Simulation summary

DFT (PBEsol) run on cubic Ta3Pb (space group #223), niobium replacing tantalum (NbTa), 4.17% Nb (remark: doubtful) finished: density of electronic states g(E) within roughly 0.4 eV on either side of the Fermi level = 0.884 states/eV per atom
r2SCAN meta-GGA run on cubic RhAl2 (space group #225), nickel replacing aluminum (NiAl), 1 in 16 (remark: doubtful) finished: density of electronic states g(E) within roughly 0.4 eV on either side of the Fermi level = 0.466 states/eV per atom
vdW-DF-cx run on orthorhombic SnGeSeTe (space group #31), bismuth replacing tin (BiSn), under -3% of biaxial strain in the (010) plane (on the ordered crystal's own axes), 25% Bi finished: calculated energy gap between occupied and unoccupied states = 0.000 eV
r2SCAN meta-GGA run on (11-20) rhombohedral MgSnSTe surface (space group #160), 10.1 Å film finished: calculated electronic band gap = 0.81 eV
AM05 run on Ta3SbO10 (space group Pm), neutral O interstitial, 28-atom cell finished: calculated largest spacing between adjacent energy levels near the Fermi level = 1.566 eV, calculated energy gap between occupied and unoccupied states = 1.566 eV
HSE06@PBE run on monoclinic SnGeSb4Te8 (space group #12), atomically thin sheet, 1 layer finished: ionization potential = 4.86 eV
DFT (PBE) run on RhCo, slab cut parallel to the (100) plane, about 8 Å thick ({0001} on the underlying hexagonal axes), with Ru for the outermost Co finished: WF = 5.22 eV
EAM (force field) run on L10 NiPd (space group #123) finished: incompressibility = 155 GPa
PBE+D3(BJ) run on trigonal HfZrS3Se (space group #156), neutral sulfur self-interstitial (S_i), 24-atom cell finished: max. displacement of host atoms = 1.044 Å
r2SCAN meta-GGA run on Ga6Te3Se2S, atomically thin sheet (remark: doubtful) finished: electron affinity χ = 4.11 eV
PBEsol+D3(BJ) run on trigonal Cd2Sb2Te5 (space group #164), neutral tellurium self-interstitial (Te_i), 36-atom cell, from the pure elements (remark: doubtful: it includes the strain energy of another functional's geometry) finished: energy of formation = 2.18 eV
PET-OMat-S (machine-learned potential) run on K2NiAs2 (space group Cmcm) finished: incompressibility = 20 GPa
DFT-LDA run on (10-10) wurtzite InSb surface, 7.9 Å film finished: E_surf = 0.44 J/m2
DFT (PBEsol) run on rhombohedral LiAgCl2 (space group #160), magnesium replacing silver (MgAg), 25% Mg (remark: doubtful) finished: relative change in mean atomic volume = -5.167 %
PBE+D2 run on (110) Heusler LiAg2Sn surface, 4.6 Å film finished: density of electronic states g(E) within roughly 0.2 eV on either side of the Fermi level = 0.344 states/eV per atom
MACE-MPA-0 (machine-learned potential) run on orthorhombic Sn2GeSiO8 (space group #47), neutral germanium antisite on the tin site (GeSn) (site 2 of 2), 24-atom cell, from the pure elements finished: energy of formation = 0.30 eV
AM05 run on δ′-Ti2N (space group I41/amd), (100) surface, 4.1 Å film (remark: doubtful: it includes the strain energy of another functional's geometry) finished: E_surf = 2.09 J/m2
r2SCAN meta-GGA run on CrCo3Si4 (space group R3), neutral Si vacancy (next to 6 Co, 1 Cr and 6 Si), 32-atom cell (remark: doubtful) finished: net magnetic moment of the simulation cell (spin only) = 15.45 μB
DFT-LDA run on orthorhombic Sc3CoC4 (space group #71) finished: calculated electronic band gap = 0.00 eV [experimental value: band gap 0 eV (a metal, no gap)]
DFT (PBEsol) run on trigonal Zr2TiN3 (space group #164), fluorine replacing nitrogen (FN) (next to 3 Ti and 3 Zr), 8.33% F finished: unit-cell parameter a = 3.166 Å, unit cell dimension c = 7.690 Å, mean distance between the dopant and its 6 nearest neighbours = 2.369 Å, relative change in mean atomic volume = 1.421 %
r2SCAN meta-GGA run on monoclinic Ti3Nb2N5 (space group #12), carbon replacing nitrogen (CN) (site 3 of 3), 1 in 15 (remark: doubtful: it includes the strain energy of another functional's geometry) finished: substitution energy E_sub = 1.25 eV
DFT (PBEsol) run on YBiV2O8 (space group I-4m2) finished: calculated electronic band gap = 2.66 eV [experimental value: Bi0.5Y0.5VO4 (alloy, I41/amd): band gap 2.7 eV (diffuse reflectance onset)]
HSE06 hybrid DFT run on WZrSe4, atomically thin sheet (remark: doubtful: this k-mesh is coarse for a metal) finished: WF = 5.99 eV
r2SCAN+D3(BJ) run on monoclinic In4Se3S (space group #12), atomically thin sheet, 1 layer finished: calculated electronic band gap = 2.09 eV
DFT (PBEsol) run on orthorhombic Si4C3Ge (space group #25), aluminum replacing silicon (AlSi) (next to 2 C), 1 in 16 finished: density of electronic states g(E) within roughly 0.4 eV on either side of the Fermi level = 0.071 states/eV per atom
DFT (PBEsol) run on rhombohedral AgCrS2 (space group #160) finished: unit-cell parameter a = 3.475 Å, unit cell dimension c = 19.99 Å, density = 5.338 g/cc, mean nearest-neighbour (NN) spacing = 2.374 Å, shortest interatomic distance = 2.354 Å [experimental value: a = 3.499, c = 20.549 Å (trigonal layered R3m, ceramic, 300 K, powder XRD)]
DFT-LDA run on rhombohedral MgHgS2 (space group #160), lithium replacing magnesium (LiMg), 1 in 7 finished: substitution energy E_sub = 1.56 eV
DFT (PBE) run on (100) orthorhombic TiNiSi2 surface (space group #31), 9.5 Å film finished: WF = 4.30 eV
PBE+D3(BJ) run on monoclinic HfVTe4 (space group #10) finished: heat of formation = -0.53 eV/atom
BLYP run on (11-20) hexagonal HfMoN2 surface (space group #187), 8.9 Å film (remark: doubtful: it includes the strain energy of another functional's geometry) finished: E_surf = 0.88 J/m2
HSE06@PBE run on cubic SnZr3O4F6 (space group #225) finished: calculated electronic band gap = 3.44 eV
HSE06@PBE run on tetragonal GaPO4 (space group #82) finished: calculated direct gap Eg,dir = 6.748 eV [experimental value: GaPO4 (P3121): band gap 7.1 eV]